Calculated properties

Calculations on PbZrO3 (lead zirconate) in P4mm, no. 99 with PBEsol yield an atomic volume of 14.4 Å³ per atom. Measurements on PbZrO3 (Pbam) find a volume of 14.27 Å³/atom (100 K, diffraction).
Calculations on MnZnSeS in P3m1, no. 156 ((2+2) SL) with PET-OMat-S (machine-learned potential) yield an atomic volume of 23.0 Å³ per atom.
With PET-MAD-S 1.6 (machine-learned potential), we obtain for GaInPSb in P3m1, no. 156 an atomic volume of 27.4 Å³ per atom.
With PET-MAD-S 1.6+D3(BJ) (machine-learned potential), we obtain for Sr2SeS in P4/nmm (2 + 2 superlattice) an atomic volume of 28.7 Å³ per atom.